Crystal	Symmetry	System	experimental value	Theory	Remark	Result
Nb4Mo2Co7	R3m	(0001) plane strained biaxially by +2.4%	-	DFT (PBEsol)	-	volume 13.3 Å³/atom
TiP2O6F2	P-3m1	-	-	r2SCAN+D3(BJ)	-	formation energy -2.85 eV/atom
ZnCd3TeSe3	R3m	-	-	r2SCAN meta-GGA	-	hole mass (harmonic mean over directions) 0.241 m_e
NbNO2F6	C2/m	-	-	r2SCAN+D3(BJ)	doubtful	volume 13.2 Å³/atom
Cu9Hg2Ge	P4/mmm	-	-	MACE-MPA-0 (machine-learned potential)	without LO-TO splitting	highest zone-center phonon frequency 195 cm-1
Ag5FCl4	I4/mmm	(001) plane strained biaxially by +1.2%	-	DFT (PBEsol)	-	energy relative to the unstrained cell 0.805 meV/atom; mean in-plane stress, positive in tension 0.620 GPa
Hf2NbAl	Cmcm	-3% [001] uniaxial strain	-	MN12-SX	-	density of states within about 0.2 eV of the Fermi level 0.541 states/eV per atom
Zr2FeIn	P4/mmm	-	-	PBEsol+DMFT	-	largest lasting moment of a d shell in the paramagnet 0.776 μB; largest instantaneous moment of a d shell 1.848 μB; mass enhancement of the quasiparticles 1.758
ScAuP2Se6	P-31c	-	-	r2SCAN-L	-	mean electron effective mass 0.32 m_e
Al4RuCo4Ni	P4/mmm	-	-	PET-OMat-S (machine-learned potential)	-	bulk modulus 177 GPa
MnFePtPd	Imm2	-	-	r2SCAN meta-GGA	-	net magnetic moment 0.00 μB/atom
Cu2HgGeS4	Pmn21	at 12 GPa	-	Hartree-Fock	-	median energy of the optical transitions 13.86 eV
FeCoPt2Ni2	P-6m2	at 6 GPa	-	EAM (force field)	-	volume 11.5 Å³/atom
NiPd5Si3	I-4m2	-0.5% uniaxial strain along [100]	-	HSE06 hybrid DFT	-	density of states within about 0.2 eV of the Fermi level 0.346 states/eV per atom; energy relative to the unstrained cell 0.170 meV/atom; uniaxial stress, positive in tension -0.820 GPa
V2NiRu7Si6	Fmm2	-0.75% biaxial strain in the (001) plane	-	MACE-MPA-0 (machine-learned potential)	-	energy relative to the unstrained cell 1.615 meV/atom; mean in-plane stress, positive in tension -2.679 GPa
Ta3Nb4C2N5	R3m	-	-	DFT-LDA	doubtful: it includes the strain energy of another functional's geometry	formation energy -1.34 eV/atom
Rb2SrZn2S4	C2/m	-	-	DFT (PBEsol)	-	density 3.711 g/cm³; mean distance to the nearest neighbour 2.603 Å; lattice constant a 15.62 Å; lattice constant b 4.028 Å; lattice constant c 7.891 Å; β of the conventional cell 111.1 °
TiSSe4O12	P-1	-	-	MACE-MPA-0 (machine-learned potential)	-	bulk modulus 36 GPa
CaLi2Ga	Fm-3m	-	-	optB86b-vdW	-	density of states within about 0.2 eV of the Fermi level 0.730 states/eV per atom; mean Fermi velocity 3.529 10⁵ m/s
Ag4Ga4Se7Te	P3m1	on the lattice of In4Ga4Se7Te	-	TASK	-	density of states within about 0.4 eV of the Fermi level 0.637 states/eV per atom
NaCdF3	Pm-3m	-	-	DFT-LDA	-	onset of strong absorption (10 per μm) 4.501 eV; reflectance at 589 nm 4.456 %; refractive index at 589 nm 1.535; extinction coefficient at 589 nm 0.000; refractive index at 193 nm 1.372; extinction coefficient at 193 nm 0.500
HgO	P63mc	-	-	HSE06 hybrid DFT	doubtful: it includes the strain energy of another functional's geometry	energy relative to the rocksalt structure -56.33 meV/atom
Mo4CoNi3Si4	Pm	-	-	DFT (PBEsol)	-	density of states within about 0.4 eV of the Fermi level 0.766 states/eV per atom
Si3As4	P-43m	-	-	PBE0	-	calculated smallest direct gap 1.722 eV
MgZn3Se3Te	Amm2	-	-	PET-OMat-S (machine-learned potential)	-	formation energy -0.78 eV/atom
MAX-phase V2GaC	-	(10-10) plane strained biaxially by +1.2%	-	MACE-MPA-0 (machine-learned potential)	-	energy relative to the unstrained cell 3.215 meV/atom; mean in-plane stress, positive in tension 3.524 GPa
LaZnGa	Imm2	-	-	r2SCAN+SOC	-	density of states within about 0.2 eV of the Fermi level 0.479 states/eV per atom
MgCdMo2O8	P2	-	-	r2SCAN+rVV10	-	mean electron effective mass 1.77 m_e
Nb2CoNiSi2	R-3m	-	-	r2SCAN+rVV10	-	density of states within about 0.2 eV of the Fermi level 0.760 states/eV per atom
BiOF	R-3m	-	BiOF (P4/nmm): volume = 14.57 Å³/atom (diffraction)	r2SCAN meta-GGA	-	volume 15.5 Å³/atom
Pt10PbGe	Pmmm	-	-	PET-MAD-S 1.6 (machine-learned potential)	-	formation energy -0.10 eV/atom
As2O3	P63mc	at 12 GPa	-	mBEEF	-	median energy of the optical transitions 5.559 eV